According to LAK, MgLaYAl (F-43m, no. 216) has a volume of 28 Å3/atom.

At the PBEsol level, BaCu$_{2}$Al (P6$_{3}$/mmc, no. 194) shows a volume of 22 Å3/atom.

At the PET-MAD-S 1.6 (machine-learned potential) level, Ti$_{2}$NbGe$_{6}$ (C222, no. 21) shows a volume of 16 Å3/atom.

At the LDA level, In6NPSb4 (Pmm2) shows a volume of 29 Å3/atom.

At the LC-ωPBE level, NaS (C2/m, no. 12) shows a volume of 21 Å3/atom. Experiment gives NaS (R-3m) a volume of 26.23 Å³/atom (diffraction).

At the MACE-MPA-0 (machine-learned potential) level, Sc$_{2}$SnGeO$_{7}$ (Cm, no. 8) shows a volume of 14 Å3/atom.

According to PBEsol, MgZnGe$_{2}$As$_{4}$ (I-4, no. 82) has a volume of 23 Å3/atom.

According to r2SCAN+D3(BJ), PNO2F6 (C2/m) has a volume of 12 Å3/atom.

According to HSE06, Ca$_{6}$NiPd$_{2}$In$_{3}$ (Cmmm, no. 65) has a volume of 25 Å3/atom.

At the r2SCAN level, NaRhSe$_{2}$ (R-3m, no. 166) shows a volume of 20 Å3/atom.

At the r2SCAN level, Ta$_{2}$WMo (Fm-3m, no. 225) shows a volume of 17 Å3/atom.

According to r2SCAN+SOC, Y$_{2}$AlAg (Fm-3m, no. 225) has a volume of 24 Å3/atom.